formula; space group; method; remark; highest optical phonon frequency at Γ [cm⁻¹]; experimental value
Al8LaK; C2/m; PET-OMat-S (machine-learned potential); without LO-TO splitting; 365; -
HgCd4S5; R3m; Stillinger-Weber (force field); without LO-TO splitting; 380; -
RuMo2TiN2; Imm2; PET-MAD-S 1.6 (machine-learned potential); without LO-TO splitting; 513; -
Ga3InSe2S2; Pm; SevenNet-0+D3(BJ) (machine-learned potential); without LO-TO splitting; 302; -
Sn2Sb2Te5; Cm; DFT-PBEsol; without LO-TO splitting; 134; -
NiCoGe2Si2; R-3m; PET-OMat-S (machine-learned potential); without LO-TO splitting; 308; -
NbScC2; R-3m; DFT-r2SCAN; without LO-TO splitting; 705; -
MgSiO3; C2/m; rigid-ion Morse (force field); without LO-TO splitting; 983; MgSiO3 (R-3): highest zone-centre phonon 802 cm⁻¹ (powder, 293 K, Raman spectroscopy)
Ca4PSbO; I4mm; DFT (LDA); without LO-TO splitting; 427; -
CdNiSe2; R3m; PET-OMat-S (machine-learned potential); without LO-TO splitting; 226; -
In2AlPAs2; Cm; MACE-MPA-0 (machine-learned potential); without LO-TO splitting; 402; -
GaSc4N5; C2/m; DFT-PBEsol; without LO-TO splitting; 622; -